| crystal | space group | case | theory | remark | result | experiment |
|---|---|---|---|---|---|---|
| As1 Ba1 Cl1 Mn1 | Cm | - | LDA | - | average electron effective mass 0.88 m_0 | - |
| ordered NbAs₀.₁₂₅P₀.₈₇₅ | C2 | (001) biaxial strain, ε = -0.75% | PBE | - | unit cell dimension a 4.718 angstrom; cell parameter along the b axis 11.37 angstrom; c-axis lattice parameter 9.536 angstrom; ρ_calc 6.718 g cm⁻³; mean NN distance 2.526 angstrom; distance from niobium to the closest atom in its first coordination shell 2.511 angstrom | - |
| L12 Fe₃Ga | Pm-3m | - | PBE | - | V/N 12 Å³ per atom | volume 12.45 Å³/atom (diffraction) |
| In8 S2 Se3 Te3 | P3m1 | under uniaxial strain of +2.4% in the [1-100] direction, other dimensions fixed | PBE+D3(BJ) | - | elastic strain energy 3.014 meV/atom; stress along the uniaxial loading direction (positive for tension) 1.308 GPa | - |
| iron aluminum tin silicide Fe₆Al₂SnSi₃ | P3m1 | - | PET-OMat-S (machine-learned potential) | - | V/N 14 Å³ per atom | - |
| Al4 As2 P1 Sb1 | I-4 | (110) biaxial strain, ε = +2.4% | PBEsol | doubtful | average electron effective mass 0.18 m_0 | - |
| SiC | R3m | - | rev-vdW-DF2 | - | formation energy from the elements 0.3 eV per atom | SiC (cubic, beta, F-43m): formation enthalpy -65.3 kJ/mol (298.15 K) |
| As1 Mn2 O6 Sb1 | R3m | (0001) biaxial strain, ε = +1.5% | PBE | - | unit cell dimension a 5.675 angstrom; c-axis lattice parameter 14.46 angstrom; ρ_calc 4.972 g cm⁻³; mean NN distance 1.936 angstrom; distance from arsenic to the closest atom in its first coordination shell 1.870 angstrom; distance from As to its farthest first-shell neighbor 1.870 angstrom | - |